Simulation summary

With PBEsol ΔSCF, scaled to measurement, we obtain for CaP2SO9 (P21) an energy of Ce³⁺'s lowest 4f-5d absorption of 4.12 eV and an energy of Ce³⁺'s 5d-4f emission of 3.99 eV.
Calculations on AlCa2F7 (C2/m) with PBEsol ΔSCF, scaled to measurement yield an energy of Ce³⁺'s lowest 4f-5d absorption of 4.51 eV and an energy of Ce³⁺'s 5d-4f emission of 3.92 eV.